Calculated properties

[r²SCAN] Pb₂Ag₃K₂O₆ (P3̄1m): average volume per atom = 16.9 Å^3/atom
[an optimally tuned hybrid (PBE-based, with a spin-orbit correction)] ZnBe2N2 (R3m): min. direct gap minus Eg (optimally tuned hybrid DFT) = 0.27 eV
[r2SCAN+U] TcMn₂O₄ (Imma): largest atomic magnetic moment = 4.15 μB, magnetisation μ0M = 0.97 T, E(lowest non-FM order) − E(FM) = -123.9 meV per magnetic atom
[r2SCAN+rVV10] Pd₃Br₂Cl₄ (C2/m): average volume per atom = 24.1 Å^3/atom
[r²SCAN] Hf₃In₂Lu₂O₁₂ (P1̄): bulk elastic modulus = 178 GPa
[r²SCAN] Sc2FeRh4AlB2 (P4/mbm): magnetization M = 0.00 μB/atom
[GGA-PBE] YFe3Rh2 (P6/mmm): E_f = -0.21 eV per atom
[r2SCAN+rVV10] InCsSb₂ (C2/m): E_f = -0.45 eV per atom
[the learned potential PET-OMATPES, at its own relaxed structure and not DFT's] CrSiO₄ (Pmn2₁): V0 (MLIP-relaxed structure) = 8.62 Å^3/atom, MLFF-predicted E_form after MLFF relaxation = -2.506 eV per atom, machine-learned force field energy above the hull of competing phases at MLFF-optimised geometries = 108 meV per atom
[r²SCAN] MoMgLaKO₆ (F4̄3m): crystal density = 5.35 g/cm3, cohesive energy = 5.66 eV per atom
[r²SCAN] Y₃Ge₃Si₂ (P6̄2m): crystal density = 5.38 g/cm3, energy relative to the most stable decomposition products = 6 meV per atom, cohesive energy = 4.91 eV per atom, electronic density of states at the Fermi level N(EF) = 0.48 per eV per atom
[a Pourbaix diagram (r2SCAN, with tabulated energies of ions and oxides)] NiTeS (C2/m): atomic fraction lost to dissolution or gas evolution at pH 0 and 0 V (excluding O and H) = 67 %, volume of O-bearing solid corrosion products normalized to the volume of material consumed (pH 0, 0 V) = 0.0, Pourbaix decomposition energy at pH 0 and 0 V = 0.25 eV per atom
[r2SCANh] strontium nitride hydride (R3̄m): E_f = -0.75 eV per atom
[r2SCAN+rVV10] Cs2TlBiI6 (C2/m): magnetization M = 0.00 μB/atom
[r²SCAN] PtNaAs (P6₃/m): E_f = -0.56 eV per atom
[HSE] ordered Sc₀.₂₅Al₀.₇₅N (Pm): calculated VBM–CBM gap = 4.94 eV